First-principles data

compound  space group  system  method  remark  result  expt.
Sc2AsTe  P63/mmc  -3% biaxial strain in the (0001) plane  DFT-HSE06  without LO-TO splitting  ω_max(Γ) 282 cm^-1  -
GeSbSe3  R-3  on the lattice of SiSbSe3  HSE06+D3(BJ)  -  computed E_gap 0.43 eV  -
orthorhombic Sn3GeO8  Immm, orthorhombic  -  DFT-PBEsol  -  average volume per atom 11.5 A^3/atom  -
tetragonal B3N2P  I-4m2, tetragonal  at 9 gigapascals  PBEsol on HSE06 bands with spin–orbit coupling  -  directionally averaged electron mobility at 300 K 574.1 cm²/(V s); 300 K electron mobility parallel to the basal plane 533.6 cm²/(V s); μ_n (∥ c, T = 300 K) 655.0 cm²/(V s); μ_h (300 K, directional average) 187.0 cm²/(V s); basal-plane μ_p at 300 K 235.5 cm²/(V s); μ_h,c (300 K) 90.03 cm²/(V s)  -
1T-titanium(IV) telluride  P-3m1, trigonal  -  SCAN+rVV10  -  N(E) within ~0.2 eV of E_F 0.432 states/eV per atom; mean Fermi velocity ⟨v_F⟩ 4.093 10⁵ m/s  -
monoclinic CaLaPdZn2 intermetallic  C2, monoclinic  -  DFT (LDA)  -  N(E) within ~0.4 eV of E_F 0.627 states/eV per atom  -
Ta2Co  I4/mcm  +1% biaxial strain in the (110) plane  DFT-HSE06  -  average volume per atom 15.3 A^3/atom  unstrained Ta2Co (I4/mcm): volume 15.49 Å³/atom (diffraction)
tetragonal copper zinc chloride (Cu2ZnCl4)  P-42m, tetragonal  -  PET-OMAD-S (machine-learned potential)  -  average volume per atom 20.8 A^3/atom  -
RbLiWO4  I-4  -  mBJ  -  electron band mass 4.52 mₑ  -
cubic SrIn5 intermetallic  F-43m, cubic  -  DFT (LDA)  -  formation enthalpy -0.21 eV atom⁻¹  -
trigonal thallium lead gallium hydride (TlPbGaH6)  P3m1, trigonal  -  DFT-r2SCAN  without LO-TO splitting  ω_max(Γ) 1552 cm^-1  -
Mg2Y  I4/mmm  -  DFT-PBEsol  -  C13 33.98 GPa; C33 54.31 GPa; C44 41.86 GPa; Poisson's ratio (Hill) 0.249; polycrystalline longitudinal elastic wave velocity v_l 4.913 km s⁻¹; transverse acoustic velocity v_T in polycrystalline form 2.840 km s⁻¹  -
orthorhombic Hf2N2Se  Immm, orthorhombic  -  WC  doubtful  electron band mass 0.40 mₑ  -
cubic lithium copper silicide (LiCu2Si)  Fm-3m, cubic  -  DFT-HSE06  -  average volume per atom 11.9 A^3/atom  volume 12.04 Å³/atom (diffraction)
Mo2GaC MAX phase  P63/mmc  -1% biaxial strain in the (0001) plane  DFT-r2SCAN  -  lattice parameter along the a axis 3.024 Å; c-axis lattice parameter 13.24 Å; mass density 8.667 g/cm^3; average nearest-neighbor distance 2.271 Å; distance from gallium to the closest atom in its first coordination shell 2.749 Å; longest center-to-vertex distance in the Ga coordination polyhedron 3.024 Å  unstrained Mo2GaC (MAX phase, P63/mmc): a = 3.01, c = 13.18 Å; unstrained Mo2GaC (P63/mmc): density 8.79 g/cm³ (theoretical density from lattice parameters)
TiP2O6F2  P-3m1  +1.5% biaxial strain in the (0001) plane, other dimensions held  HSE06+D3  -  average nearest-neighbor distance 1.552 Å; distance from phosphorus to the closest atom in its first coordination shell 1.506 Å; longest center-to-vertex distance in the P coordination polyhedron 1.543 Å  -